PBE+D3 gives PbTe₂Zn (space group P3m1, No. 156) a mean electron effective mass of 0.63 m_e.
SCAN predicts that CaTaCo5Ni5 (space group Cmm2) (remark: doubtful: it includes the strain energy of another functional's geometry) has a formation energy of 0.1 eV/atom.
PW91 gives HfLi₂O₆W (space group R3, No. 146) (-4.5% uniaxial strain along [0001]) (remark: doubtful) a hole mass (harmonic mean over directions) of 3.485 m_e.
PET-MAD-S 1.6 (machine-learned potential) predicts that fcc Ir (space group Fm-3m) has a bulk modulus of 273 GPa. Experiment gives Ir (Fm-3m) a bulk modulus of 371 GPa (polycrystal, 298 K).
PET-MAD-S 1.6 (machine-learned potential) predicts that cubic HfO₂ has a volume of 11 Å³/atom. Measurements on HfO2 (Fm-3m) find a volume of 11.15 Å³/atom (diffraction).
PET-OMat-S (machine-learned potential) gives NiCu2Al (space group Cmmm) (-1.5% biaxial strain in the (010) plane) an energy relative to the unstrained cell of 1.198 meV/atom and a mean in-plane stress, positive in tension of -1.133 GPa.
WC predicts that ordered TlCl₀.₅Br₀.₅ (space group P4/mmm, No. 123) has a bulk modulus of 31 GPa.
DFT-PBEsol gives ordered Zr₀.₂₅Ti₀.₇₅O₂ (space group C222, No. 21) (-1.5% biaxial strain in the (010) plane) a theoretical band gap of 2.4 eV.
rev-vdW-DF2 predicts that Al2PAs (space group Cm) (-0.5% uniaxial strain along [100]) (remark: doubtful: it includes the strain energy of another functional's geometry) has an energy relative to the unstrained cell of 0.646 meV/atom.
DFT-PBEsol predicts that 27R-CSi (-1.6% uniaxial strain along [11-20]) has a lattice constant a of 3.074 Å, a lattice constant c of 68.07 Å, a density of 3.260 g/cm³, a mean distance to the nearest neighbour of 1.872 Å, a shortest distance from C to its first shell of neighbours of 1.871 Å and a longest distance from C to its first shell of neighbours of 1.892 Å. When unstrained CSi (27R, R3m) is measured, a = 3.073, c = 67.86 Å and the density is 3.21 g/cm³.
DFT-PBEsol gives In5BP6 (space group Cm) a volume of 22 Å³/atom.
HSE06@PBE gives rock-salt SrTe (+3% biaxial strain in the (001) plane) a theoretical smallest direct gap of 3.271 eV. In the lab, unstrained SrTe (Fm-3m) shows a smallest direct gap of 3.6 eV (optical spectroscopy).
DFT (LDA) gives Ni₂Si (space group I4/mmm, No. 139) (on the lattice of Pt2Si) a density of states within about 0.2 eV of the Fermi level of 0.637 states/eV per atom, a mean Fermi velocity of 4.858 10⁵ m/s and a largest spin moment on one atom of 0.000 μB.
DFT-HSE06 predicts that a sheet of Bi₂Te₃ has an ionization energy of 5.8 eV.
PET-MAD-S 1.6 (machine-learned potential) predicts that Ge₂Pd₆Si (space group P6̄, No. 174) (-2.4% biaxial strain in the (0001) plane) has a volume of 15 Å³/atom.
DFT-PBE gives RbAu3Se2 (space group P-3m1) (+1.5% uniaxial strain along [0001], other dimensions held) an energy relative to the unstrained cell of 0.146 meV/atom and a uniaxial stress, positive in tension of 0.133 GPa.
TPSS gives Ta2Nb2VMoN6 (space group P-6) a density of states within about 0.4 eV of the Fermi level of 0.344 states/eV per atom.
SevenNet-0 (machine-learned potential) predicts that WMoIrAg (space group Pmm2) (remark: doubtful: it relaxed to a cell whose proportions differ from the given one's by over 8%) has a shear modulus (Hill average) of 57.38 GPa, a Young's modulus (Hill average) of 161.4 GPa, a Poisson's ratio (Hill average) of 0.406, a longitudinal speed of sound in a polycrystal of 4.864 km/s, a transverse speed of sound in a polycrystal of 1.934 km/s and an elastic Debye temperature of 260.6 K.
DFT-PBE gives corundum O₃V₂ (space group R3̄c, No. 167) (+2.4% uniaxial strain along [0001]) a largest spin moment on one atom of 1.038 μB. When unstrained O3V2 (R-3c) is measured, the ordered moment is 1.2 μB (for V).
DFT-PBEsol gives As₃BGa₂ (space group P3m1, No. 156) (+2% biaxial strain in the (0001) plane) an energy relative to the unstrained cell of 8.435 meV/atom and a mean in-plane stress, positive in tension of 3.306 GPa.
DFT-r2SCAN predicts that N₂NbTi (space group P4/mmm, No. 123) (+1% uniaxial strain along [110]) has a density of states within about 0.2 eV of the Fermi level of 0.446 states/eV per atom and a mean Fermi velocity of 8.163 10⁵ m/s.
PBE+rVV10L gives MnNiP (space group P-62m) (+1.6% biaxial strain in the (0001) plane, other dimensions held) a net magnetic moment of 0.8 μB/atom.
optB88-vdW gives Ge₂SSe₃Sn₂ (space group Pm, No. 6) (+3% biaxial strain in the (001) plane) (remark: doubtful) a mean electron effective mass of 0.38 m_e.
DFT-r2SCAN predicts that CdCu (space group Pm3̄m, No. 221) has a density of states within about 0.2 eV of the Fermi level of 0.248 states/eV per atom and a mean Fermi velocity of 14.54 10⁵ m/s.